Simulation summary

With PBEsol, we obtain for intermetallic YNiAl₄Sn₂ (space group R3̄m, #166) (lattice fixed to that of YNiAl₄Ge₂) a density of states within about 0.2 eV of the Fermi level of 0.216 states/eV per atom. With AM05, we obtain for bcc tin (space group Im3̄m, #229) a density of states within about 0.2 eV of the Fermi level of 0.587 states/eV per atom and a mean Fermi velocity of 14.68 10⁵ m/s. With LAK, we obtain for hafnium aluminum oxide (Hf₆Al₂O) (space group P3̄m1, #164) a density of states within about 0.2 eV of the Fermi level of 0.694 states/eV per atom. With r²SCAN+SOC, we obtain for Mo3Ru3AgAl (space group Pmm2) a density of states within about 0.2 eV of the Fermi level of 0.903 states/eV per atom. With r2SCAN, we obtain for calcium mercury germanide (CaHgGe) (space group P6₃mc, #186) a density of states within about 0.2 eV of the Fermi level of 0.064 states/eV per atom and an energy relative to the P63/mmc structure of -32.13 meV/atom. With PBEsol+SOC, we obtain for niobium chromium aluminum boride (Nb₃CrAl₂B₂) (space group P3m1, #156) (lattice fixed to that of Nb₃CrAl₂C₂) a density of states within about 0.2 eV of the Fermi level of 0.444 states/eV per atom. Calculations on intermetallic Ti₅MoCo₄ (space group P4/mmm, #123) (under biaxial strain of +2.25% in the (001) plane) with PBEsol yield a density of states within about 0.2 eV of the Fermi level of 1.027 states/eV per atom, an energy relative to the unstrained cell of 13.22 meV/atom and a mean in-plane stress, positive in tension of 7.516 GPa. With r2SCAN, we obtain for intermetallic TiCu₂ (space group Cmcm, #63) a density of states within about 0.2 eV of the Fermi level of 0.570 states/eV per atom, a spin polarisation near the Fermi level of 4.17 % and a largest spin moment on one atom of 0.728 μB. With HSE06, we obtain for C5 Pb4 Si1 (space group R3m, #160) a density of states within about 0.2 eV of the Fermi level of 0.281 states/eV per atom. With r²SCAN+SOC, we obtain for intermetallic Au₃Ni₄In₂ (space group C2/m, #12) (under biaxial strain of +2% in the (001) plane) a density of states within about 0.2 eV of the Fermi level of 0.585 states/eV per atom. Calculations on cobalt digermanide (space group P4₂/mnm, #136) with r²SCAN+SOC yield a density of states within about 0.2 eV of the Fermi level of 0.440 states/eV per atom. Calculations on ytterbium manganese germanide (YbMn₂Ge₂) (space group I4/mmm, #139) with SCAN+rVV10 (remark: not the ground state; 4f moments left out) yield a density of states within about 0.2 eV of the Fermi level of 0.447 states/eV per atom, a spin polarisation near the Fermi level of -8.60 % and a largest spin moment on one atom of 3.851 μB. Measurements on YbMn2Ge2 (I4/mmm) find an ordered moment of 3.03 μB (powder, for Mn, 10 K, neutron diffraction). With r2SCAN, we obtain for uranium iridium boride (UIr₃B₂) (space group P6/mmm, #191) (+0.5% axial strain in the [0001] direction) a density of states within about 0.2 eV of the Fermi level of 0.468 states/eV per atom, a spin polarisation near the Fermi level of 50.64 %, a largest spin moment on one atom of 2.102 μB, an energy relative to the unstrained cell of 0.245 meV/atom and a uniaxial stress, positive in tension of 1.494 GPa. With HSEsol, we obtain for intermetallic Pt₇Ni (space group Fm3̄m, #225) (-2% axial strain in the [111] direction) a density of states within about 0.2 eV of the Fermi level of 0.569 states/eV per atom, a spin polarisation near the Fermi level of -4.37 % and a largest spin moment on one atom of 1.484 μB. Calculations on ordered Pb₂NBr₀.₅I₀.₅ (space group R3̄m, #166) with r²SCAN-L yield a density of states within about 0.2 eV of the Fermi level of 0.109 states/eV per atom. With LDA, we obtain for intermetallic MnCuSn (space group I4mm, #107) (8 GPa) a density of states within about 0.2 eV of the Fermi level of 0.883 states/eV per atom, a mean Fermi velocity of 2.619 10⁵ m/s, a spin polarisation near the Fermi level of -52.15 % and a largest spin moment on one atom of 2.651 μB. Calculations on As2 Cd2 Pb1 Sb2 Sn1 (space group P1, #1) with r2SCAN yield a density of states within about 0.2 eV of the Fermi level of 0.033 states/eV per atom. Calculations on Y3PtAg2 (space group P4/mmm) with M11-L yield a density of states within about 0.2 eV of the Fermi level of 0.778 states/eV per atom. With r2SCAN, we obtain for hafnium tantalum vanadium carbide (HfTaV₂C₄) (space group C2/m, #12) (+3% axial strain in the [100] direction) (remark: doubtful: the average over energy may be far from the value at the Fermi level itself, and can even change the other way) a density of states within about 0.2 eV of the Fermi level of 0.405 states/eV per atom. With HSEsol, we obtain for tantalum aluminum gallium phosphide (Ta₆AlGaP) (space group P6̄, #174) (lattice fixed to that of Zr₆AlGaP) a density of states within about 0.2 eV of the Fermi level of 0.448 states/eV per atom. Calculations on tin selenide (space group I4/mmm, #139) with TM yield a density of states within about 0.2 eV of the Fermi level of 0.124 states/eV per atom. With rVV10, we obtain for Au5Pt (space group P-62m) a density of states within about 0.2 eV of the Fermi level of 0.335 states/eV per atom. Calculations on Al1 B1 Ga2 P3 Sb1 (space group P3m1, #156) (under biaxial strain of +0.75% in the (0001) plane) with PBEsol yield a density of states within about 0.2 eV of the Fermi level of 0.140 states/eV per atom, an energy relative to the unstrained cell of 1.005 meV/atom and a mean in-plane stress, positive in tension of 1.107 GPa. Calculations on intermetallic AuSnBi (space group I4mm, #107) with BEEF-vdW yield a density of states within about 0.2 eV of the Fermi level of 0.391 states/eV per atom and a mean Fermi velocity of 8.882 10⁵ m/s.